PBEsol gives SnGe3Si2N8 [Pm] (+1.6% axial strain along [010] at fixed cross-section) a uniaxial stress, positive in tension of 6.175 GPa.
PBEsol predicts that Ge3Si [P-4m2] ([001] axis strained uniaxially by -1%) has a lowest optical phonon at the zone centre (negative if imaginary) of 79.73 cm⁻¹.
PBEsol gives Ru6GeAs [R-3m] a density of states within about 0.2 eV of the Fermi level of 1.155 states/eV per atom.
PBE gives scandium gallium oxide (ScGaO3) [R3c] (external pressure of 5 GPa) a lattice constant a of 5.179 Å, a lattice constant c of 13.75 Å, a density of 5.077 g/cm³, a mean distance to the nearest neighbour of 1.961 Å, a shortest distance from Sc to its first shell of neighbours of 2.056 Å and a longest distance from Sc to its first shell of neighbours of 2.172 Å.
PBEsol gives SnGeSeS3 [P1] (remark: doubtful) a hole mass (harmonic mean over directions) of 0.514 m_e.
GFN1-xTB (tight binding) predicts that Al2PAs [P-4m2] ([110] axis strained uniaxially by +2%) has an energy relative to the unstrained cell of 1.587 meV/atom and a uniaxial stress, positive in tension of 1.219 GPa.
r2SCAN gives lanthanum titanium oxide (La2TiO5) [Pnma] (+1% equibiaxial strain in (010)) a longest distance from Ti to its first shell of neighbours of 2.017 Å and a strain normal to the (010) plane of -0.841 %.
revPBE gives a free-standing 2D crystal of GaNaSeTe a density of states within about 0.2 eV of the Fermi level of 1.089 states/eV per atom.
PBE predicts that Zn5CdS5Se [P3m1] (-0.8% equibiaxial strain in (10-10)) has an energy relative to the unstrained cell of 1.080 meV/atom and a mean in-plane stress, positive in tension of -0.939 GPa.
rev-vdW-DF2 gives cubic SrSnO3 [Pm-3m] (+1% uniaxial strain along [001]) a volume of 14.1 Å³/atom. As measured, unstrained SrSnO3 (Pnma) has a volume of 13.07 Å³/atom (diffraction).
r2SCAN predicts that In2GeHfO7 [Cm] has a mean electron mass of 0.38 m_e.
SevenNet-0 (machine-learned potential) gives zinc tin oxide (ZnSnO2) [Pm] (+1.5% equibiaxial strain in (001)) a volume of 16.0 Å³/atom.
PBEsol predicts that Cd3SSe2 [I-4m2] has a calculated smallest direct gap of 0.607 eV.
AM05 predicts that copper indium gallium oxide (Cu2InGaO4) [P-3m1] has a volume of 12.3 Å³/atom.
PBE predicts that intermetallic NiCu [C2/m] has an energy of formation of 0.03 eV/atom.
r2SCAN gives MoTiAgAl6 [P2] (at 7.5 GPa) a density of states within about 0.2 eV of the Fermi level of 0.579 states/eV per atom.
SevenNet-0 (machine-learned potential) predicts that CuZnO2 [P3m1] has a volume of 12.0 Å³/atom.
GFN1-xTB (tight binding) gives HfSi5C6 [P3m1] a shear modulus (Hill average) of 43.39 GPa, a Young's modulus (Hill average) of 120.3 GPa, an elastic constant C11 of 342.6 GPa, an elastic constant C12 of 108.7 GPa and an elastic constant C13 of 80.60 GPa.
revPBE predicts that palladium chromium oxide (PdCrO2) [C2/m] (+3% axial strain along [010] at fixed cross-section) has a calculated band gap of 0.00 eV. As measured, unstrained PdCrO2 (delafossite, paramagnetic, R-3m) has a band gap of 0 eV (metallic, no gap).
PBEsol gives ScYBN3 [P3m1] a density of 5.056 g/cm³, a mean distance to the nearest neighbour of 2.128 Å, a lattice constant a of 3.117 Å, a lattice constant c of 7.286 Å and a mean distance from the B site to its 6 nearest neighbours of 2.023 Å.
PBEsol predicts that Nb3AsP2 [Fdd2] has an energy relative to the C2 order of 4.895 meV/atom.
PBE predicts that SnGeTi2O8 [Pmmm] ([001] axis strained uniaxially by +0.8%) has a hole mass (harmonic mean over directions) of 1.684 m_e.
PBEsol gives TiHfSrCaO6 [Pmm2] a volume of 12.9 Å³/atom.
PBE predicts that intermetallic Ni2CuSn [Amm2] (external pressure of 6 GPa) has a lattice constant a of 4.249 Å, a lattice constant b of 5.286 Å, a lattice constant c of 9.230 Å, a density of 9.601 g/cm³, a mean distance to the nearest neighbour of 2.551 Å and a shortest distance from Cu to its first shell of neighbours of 2.464 Å.
PBE+D3(BJ)+SOC predicts that SnO [Pmn21] (remark: doubtful: it relaxed to a cell whose proportions differ from the given one's by over 8%) has a volume of 17.6 Å³/atom. In experiments on SnO (P4/nmm), the volume is 18.13 Å³/atom (296 K, diffraction).
PET-OMat-S (machine-learned potential) predicts that K2TiMoS6 [P4/mmm] (at 6 GPa) has a volume of 20.5 Å³/atom.
r2SCAN predicts that Co3ZnC [Pm-3m] (remark: doubtful) has a volume of 10.7 Å³/atom.
HSE06 gives TiZrLi4Si2O10 [P4mm] (-2.4% equibiaxial strain in (001)) a calculated smallest direct gap of 5.696 eV.
PBEsol gives trichromium silicide [Fm-3m] (remark: without LO-TO splitting) a top optical phonon of 391 cm-1.
PET-OMAD-S+D3(BJ) (machine-learned potential) predicts that scandium indium nitride (ScInN2) [R-3m] has a shear modulus (Hill average) of 114.5 GPa, a Young's modulus (Hill average) of 288.8 GPa, an elastic constant C11 of 391.7 GPa, an elastic constant C12 of 130.8 GPa, an elastic constant C13 of 104.0 GPa and an elastic constant C33 of 358.7 GPa.
PBE gives Li4MoCo3P4 [Amm2] an energy of formation of -0.65 eV/atom.
r2SCAN gives calcium manganese bismuth bromide (CaMnBiBr) [Pmm2] (remark: not the ground state; doubtful: it includes the strain energy of another functional's geometry) an energy of formation of -0.87 eV/atom.